compound & space group & method & result & lab value \\
\hline
Pb$_{2}$FeCl$_{2}$F$_{4}$ & I4/mmm & r2SCAN & density 6.18 g/cm³; cohesive energy 3.88 eV/atom; states at Fermi level 0.248 per eV per atom & - \\
UIrSi$_{3}$ & I4mm & PBE & magnetic moment 0.00 μB/atom & saturation moment per atom 0.132 μB (single crystal, in a saturating field, along c, 2 K, magnetisation) \\
AcIr$_{2}$ & Fd$\bar{3}$m & r2SCAN & formation energy -0.62 eV/atom & - \\
RbLiSb2O6 & P63/mcm & r2SCAN+rVV10 & shear modulus 29.4 GPa; Young's modulus 75.8 GPa & - \\
LiBe(CO$_{3}$)F & R3 & r2SCAN & formation energy -2.36 eV/atom & - \\
BiHgOBr & P4/nmm & r2SCAN+rVV10 & volume 23.1 Å³/atom & - \\
Be3NbN3 & P63/mmc & HSE06 & calculated band gap 2.08 eV & - \\
BaCoS$_{2}$ & Pmmn & r2SCAN & volume 22.9 Å³/atom & BaCoS2 (Cmme): volume 23.37 Å³/atom (diffraction) \\